First-principles data

PW91 gives LuIn$_{3}$ intermetallic in Pm$\bar{3}$m a cell volume per atom of 24.5 Å³ per atom. Measurements on it find a volume of 23.59 Å³/atom (diffraction).
PBE+U predicts that Tl$_{3}$CrO$_{3}$ (thallium chromium oxide) in I$\bar{4}$3m has a cell volume per atom of 27.1 Å³ per atom.